tetragonal NdSBr (P4/nmm, no. 129) / DFT-HSE06 / maximum atom-resolved spin moment 2.857 μB
trigonal NaMgYI6 (P312, no. 149) / DFT-PBEsol / lowest optical phonon frequency at Γ (imaginary shown as negative) 28.28 cm-1 / ε∞ (isotropic average) 4.225 / n∞ (orientational average) 2.055 / birefringence Δn (ne − no) -0.084
orthorhombic BaSrPb4O6 (Amm2, no. 38) / SevenNet-l3i5 (machine-learned potential) / formation energy per atom -1.63 eV atom⁻¹
cubic NaSrHfNbO6 (F-43m, no. 216) / DFT-r2SCAN (remark: doubtful) / hole effective mass mh* harmonically averaged over directions 1.458 m0
tetragonal KTaF6 (P42/mcm, no. 132) / PET-MAD-S 1.6 (machine-learned potential) / volume 16.6 Å3/atom
tetragonal YFeC2 (P4/nmm, no. 129) / rVV10 / bulk modulus K 168 GPa
monoclinic V5S8 (C2/m, no. 12), +1.5% biaxial strain parallel to (100) / DFT-PBEsol / volume 15.9 Å3/atom
orthorhombic Ga5P2AsSb2 (Imm2, no. 44) / HLE17 / hole effective mass mh* harmonically averaged over directions 0.086 m0
tetragonal Ca2SnO4 (I4/mmm, no. 139), at p = 16 GPa / rigid-ion Morse (force field) / volume 12.4 Å3/atom [experiment: Ca2SnO4 (Pbam) at ambient pressure: volume 13.02 Å³/atom (diffraction)]
tetragonal Sr3V2Se7 (I4/mmm, no. 139), at p = 4.5 GPa / DFT-HSE06 / maximum atom-resolved spin moment 1.702 μB
monoclinic CrTa4NbB6 (P2/m, no. 10) / PET-OMat-S (machine-learned potential) / formation energy per atom -0.51 eV atom⁻¹
rhombohedral Co2Ni2Cu (R3m, no. 160) / r2SCAN-L / net magnetic moment μ 0.90 μB/atom